HSE predicts that TaNbO4Cl2 (P21/m) has a calculated bandgap energy of 3.19 eV. In the lab, LiGe2N3 (Cmc21) shows a band gap of 3.9 eV (powder, diffuse reflectance). DD-r2SCANH with spin-orbit coupling predicts that LiGe2N3 (Cmc2_1) has a calculated bandgap energy of 5.07 eV. r²SCAN gives PtLi2P (P-6m2) a calculated bandgap energy of 0.00 eV. HSE gives Ti2Te3Se3O16 (R-3) a calculated bandgap energy of 4.00 eV. r²SCAN predicts that tin(IV) selenite (P2_1/c) has a calculated bandgap energy of 4.00 eV. HSE predicts that KNaAg2Cl4 (Cmmm) has a calculated bandgap energy of 2.92 eV. optB88-vdW gives Hg2SCN (P-1) a calculated bandgap energy of 0.60 eV. r²SCAN predicts that Mo2WTe2O15 (P1) has a calculated bandgap energy of 2.02 eV. HSE gives K2Ta3Br9 (C2/m) a calculated bandgap energy of 1.75 eV. HSE predicts that vacancy-ordered double perovskite Tl2ZrCl6 (Fm-3m) has a calculated bandgap energy of 4.54 eV. DD-r2SCANH with spin-orbit coupling gives SrSnSe2 (P21/m) a calculated bandgap energy of 0.96 eV. In experiments on ZnLaPO (phase not stated), the optical gap is 1.7 eV (direct allowed; weak absorption tail below 3 eV, assigned with bulk data and calculations, optical absorption). GW (G0W0 from r2SCAN) gives ZnLaPO (R-3m) a calculated bandgap energy of 2.09 eV. optB86b-vdW predicts that NH3F (R-3m) has a calculated bandgap energy of 6.38 eV. r²SCAN gives IrTcTaSc (F-43m) a calculated bandgap energy of 0.00 eV. HSE predicts that CuLaBaS3 (Cmcm) has a calculated bandgap energy of 2.27 eV. r²SCAN gives Pd2Be2Ge (I4/mmm) a calculated bandgap energy of 0.00 eV. HSE gives TiThBr8 (P-43m) a calculated bandgap energy of 3.74 eV. HSE06+D3 predicts that AlGeSe (R-3m) has a calculated bandgap energy of 1.27 eV. r²SCAN gives LiSiON (Pnma) a calculated bandgap energy of 5.85 eV. DD-r2SCANH with spin-orbit coupling predicts that Ba2SrTaO6H (P1) has a calculated bandgap energy of 6.83 eV. HSE06 with spin-orbit coupling gives GaGeSe (P-3m1) a calculated bandgap energy of 0.97 eV. HSE predicts that PbMg2As2 (P-3m1) has a calculated bandgap energy of 0.88 eV. HSE gives Sn2MgCaSr2 (P-4m2) a calculated bandgap energy of 0.58 eV. Experimentally, As2Te2Se (amorphous) has an optical gap of 1.2 eV (absorption gap extrapolated to 0 K). HSE gives As2Te2Se (R-3m) a calculated bandgap energy of 0.78 eV.